DFT (PBEsol) gives Al$_{2}$GaZr (No. 139) a mean atomic volume of 17 A^3/atom.

DFT-LDA gives Cu3Au-type Ni$_{3}$Pt a mean atomic volume of 11 A^3/atom.

MACE-MPA-0 (machine-learned potential) gives Ag$_{2}$GeO$_{4}$Pb (No. 23) a mean atomic volume of 15 A^3/atom.

DFT (PBEsol) gives As$_{4}$Ga$_{3}$P$_{2}$Sb$_{3}$ (No. 156) a mean atomic volume of 26 A^3/atom.

DFT (PBEsol) predicts that IrNi6Au (P4/mmm) has a mean atomic volume of 12 A^3/atom.

DFT (r2SCAN) predicts that Al$_{6}$Cu$_{3}$Pt (No. 156) ((0001) biaxial strain, ε = +2.4%) has a mean atomic volume of 16 A^3/atom.

AM05 predicts that Fe$_{2}$S$_{2}$Tl (No. 139) has a mean atomic volume of 17 A^3/atom.

DFT-LDA predicts that Rb2VCl2Br4 (I4/mmm) (spins parallel) has a mean atomic volume of 27 A^3/atom.

optB88-vdW predicts that Mn$_{5}$Pt (No. 189) has a mean atomic volume of 11 A^3/atom.

PET-OMat-S (machine-learned potential) gives Ag$_{3}$AlS$_{4}$ (No. 25) a mean atomic volume of 22 A^3/atom.

HSEsol+SOC gives CdCu$_{2}$Sc$_{4}$Zn (No. 166) ((0001) biaxial strain, ε = -1.5%) a mean atomic volume of 18 A^3/atom.

DFT (PBEsol) predicts that CHf$_{2}$Tl MAX phase (-3% strain applied along the [0001] axis) has a mean atomic volume of 17 A^3/atom.

MACE-MPA-0 (machine-learned potential) predicts that Ti4MoSi3 (Cmmm) (at 2 GPa) has a mean atomic volume of 14 A^3/atom.

PET-OMat-S+D3(BJ) (machine-learned potential) predicts that AgAu$_{2}$CuIn$_{4}$Te$_{8}$ (No. 38) ((001) biaxial strain, ε = +2%) has a mean atomic volume of 33 A^3/atom.

When C5H8N4O4 (Cc) is measured, the volume is 9.56 Å³/atom (293 K, diffraction). r2SCAN+D3(BJ) predicts that C5H8N4O4 (Cc) has a mean atomic volume of 9 A^3/atom.

DFT (PBEsol) gives Ag$_{13}$In$_{3}$ (No. 38) (+1% strain applied along the [100] axis) a mean atomic volume of 18 A^3/atom.